Simulation summary

At the HSEsol level, SrTiO3 (P4mm) shows a theoretical smallest direct gap of 3.643 eV. In the lab, SrTiO3 (cubic perovskite, Pm-3m) shows a smallest direct gap of 3.77 eV (single crystal, 300 K, spectroscopic ellipsometry). According to HSE06@PBE, Ba2H3NO6 (P-62m) (uniaxial [0001] strain of +1%) has a theoretical smallest direct gap of 4.502 eV. According to SCC-DFTB (tight binding), Si (C2/m) has a theoretical smallest direct gap of 1.143 eV. Experimentally, Si (Fd-3m) has a smallest direct gap of 3.5 eV (approximate value). According to DFT (PBE), ordered Mg1.5Zn0.5SiO4 (R-3m) has a theoretical smallest direct gap of 3.521 eV. At the DFT (PBEsol) level, SnHf3O8 (Pmm2) (uniaxial [100] strain of -2%) shows a theoretical smallest direct gap of 2.518 eV. At the PBE0@PBE level, SiO2 (Fddd) shows a theoretical smallest direct gap of 8.308 eV. In experiments on SiO2 (P42/mnm), the optical gap is 8.75 eV (single crystal, 290 K, optical absorption threshold). At the GW (G0W0@PBEsol) level, SrPbHf2O6 (Pmm2) shows a theoretical smallest direct gap of 4.248 eV. At the GLLB-SC level, ordered In0.125Ga0.875P0.125As0.875 (Cm) shows a theoretical smallest direct gap of 0.431 eV. According to DFT (PBE), TiSiO4 (P63mc) has a theoretical smallest direct gap of 3.998 eV. At the HSE06@PBE level, a two-dimensional (2D) nanosheet of NbAlAs2Br2 (biaxially strained in plane by +1.6%) shows a theoretical smallest direct gap of 1.553 eV. According to mBJ, SrPbZr2O6 (I-42m) (-3% biaxial strain in the (001) plane) has a theoretical smallest direct gap of 4.189 eV. According to HSE06@PBE, cubic SrZrO3 (Pm-3m) has a theoretical smallest direct gap of 5.550 eV.